Simulation summary

crystal; symmetry; case; method; remark; result; expt.
PtAgCu₄; No. 8; -; LDA; -; near-Fermi-level density of states (DOS, window half-width ≈ 0.2 eV) 0.323 states/eV per atom; -
Ga7AlP8; P-4m2; -1.2% biaxial strain in the (001) plane; PBEsol+D3; -; calculated direct gap E_g,dir 1.482 eV; -
Ca₂CdSnF₈; No. 99; -; PBE+D3(BJ); -; "volumetric mass density 4.287 g/cm³; mean nearest-neighbour (NN) spacing 2.232 Å; lattice parameter along the a axis 4.325 Å; lattice constant c 9.594 Å; mean bond length between the Cd site and its 5 nearest neighbours 2.169 Å"; -
NiAuSn₈; No. 21; -; PET-OMat-S (machine-learned potential); -; formation energy per atom -0.10 eV atom⁻¹; -
K₂Mg₅Sn₃; No. 139; -; PBEsol; doubtful; near-Fermi-level density of states (DOS, window half-width ≈ 0.2 eV) 0.236 states/eV per atom; -
MnSO4; Cmcm; +0.8% uniaxial strain along [010]; PBE; -; "largest local spin magnetic moment μ_spin 4.545 μB; E_strained − E_unstrained 0.100 meV/atom; uniaxial tensile stress (negative in compression) 0.608 GPa"; unstrained MnSO4 (orthorhombic, Cmcm): ordered moment 4.8 μB (for Mn, 4.2 K)
carobbiite (potassium fluoride); -; -; SevenNet-0 (machine-learned potential); -; average volume per atom 19.9 Å³ per atom; volume 19.11 Å³/atom (diffraction)
strontium hafnium oxide; No. 127; uniaxially strained by -0.75% along [110]; PBEsol; -; "E_strained − E_unstrained 0.753 meV/atom; uniaxial tensile stress (negative in compression) -2.159 GPa"; -